First-principles data

Calculations on Mo3 Ni1 Ti2 [P3m1, trigonal] (at 10 GPa) with DFT-PBEsol yield a theoretical band-gap energy of 0.00 eV.
With DFT-PBE, we obtain for Ag1 Br1 Cl1 Na1 [R3m, rhombohedral] (+2% biaxial strain in the (0001) plane) a theoretical band-gap energy of 2.18 eV.
Calculations on Ge5 Se2 Sn1 Te4 [Cm, monoclinic] (-1% uniaxial strain along [001]) with DFT-PBE yield a theoretical band-gap energy of 0.42 eV.
With HSE06@PBE, we obtain for Ca1 Hf2 O6 Pb1 [Pmm2, orthorhombic] (at 6 GPa) a theoretical band-gap energy of 4.56 eV.
Calculations on B1 Mo3 [Cmcm, orthorhombic] with MS2 yield a theoretical band-gap energy of 0.00 eV.
With DFT-HSE06, we obtain for a sheet of ZrTe5 (+0.75% biaxial strain in its plane) (remark: doubtful: the step to a band edge, which was taken from another method's bands, may not hold here) a theoretical band-gap energy of 0.00 eV.
Calculations on Pb1 Se1 Te1 Zn1 [R3m, rhombohedral] with DFT-PBE yield a theoretical band-gap energy of 0.39 eV.
Calculations on Ba2 S6 V1 Zr1 [P3̄m1, trigonal] (+0.75% biaxial strain in the (11-20) plane) with DFT-PBE yield a theoretical band-gap energy of 0.00 eV.
Experimentally, InN (P63mc) has a band gap of 0.7 eV (wurtzite, 298 K, approximate). Calculations on wurtzite InN [P6₃mc, hexagonal] with B3LYP yield a theoretical band-gap energy of 1.10 eV.
Calculations on Bi1 Cu1 O2 [P4mm, tetragonal] (at 4 GPa) with DFT-PBEsol yield a theoretical band-gap energy of 0.00 eV.
Calculations on TmN [Fm-3m] with WC yield a theoretical band-gap energy of 0.00 eV.
In the lab, Ba2ScSbO6 (Fm-3m) shows a band gap of 4.2 eV (powder, diffuse reflectance). With r2SCAN0, we obtain for Ba2ScSbO6 [P4/mmm] (P4/mmm order with 33% unlike pairs) a theoretical band-gap energy of 2.86 eV.
Calculations on Be1 Li1 N1 [P2₁/c, monoclinic] with HSEsol yield a theoretical band-gap energy of 3.79 eV.
With DFT-PBEsol, we obtain for Ag1 Al1 Ta6 [Pm3̄, cubic] (+0.75% biaxial strain in the (001) plane) a theoretical band-gap energy of 0.00 eV.
Calculations on Zn4S3Te [Cm] (at 4 GPa) with DFT-PBE yield a theoretical band-gap energy of 0.95 eV.
Calculations on GaAl2Sb3 [Imm2] (+1.5% uniaxial strain along [010]) with DFT-PBEsol yield a theoretical band-gap energy of 0.70 eV.
With DFT-PBEsol, we obtain for tetragonal MoSi₂ (at 12 GPa) a theoretical band-gap energy of 0.00 eV.
With DFT-PBE, we obtain for In2 N7 Sc5 [I4/mmm, tetragonal] (+0.75% uniaxial strain along [001]) a theoretical band-gap energy of 0.27 eV.
In experiments on unstrained ZnS (2H, P63mc), the band gap is 3.91 eV (2 K, gap at Gamma). With HSE06@PBE, we obtain for wurtzite ZnS [P6₃mc, hexagonal] (+2.4% uniaxial strain along [11-20], other dimensions held) a theoretical band-gap energy of 3.32 eV.
Calculations on a 2D slab of Hf4 Pt1 S8 Se1 Te1 (+1.5% biaxial strain in its plane) with DFT-PBE yield a theoretical band-gap energy of 0.26 eV.
Calculations on CoCu2Sn [P-6m2] with DFT (LDA) (remark: not the ground state) yield a theoretical band-gap energy of 0.00 eV.
Calculations on ordered Hf₀.₅Zr₀.₅Se₂ [P3̄m1, trigonal] (+2% biaxial strain in the (0001) plane, other dimensions held) with GW (G₀W₀@PBE) yield a theoretical band-gap energy of 0.84 eV.
With DFT-PBEsol, we obtain for O4 Si1 Ti1 [Cmmm, orthorhombic] a theoretical band-gap energy of 0.90 eV.
With rev-vdW-DF2, we obtain for C3 Hf2 Zr1 [Cmcm, orthorhombic] a theoretical band-gap energy of 0.00 eV.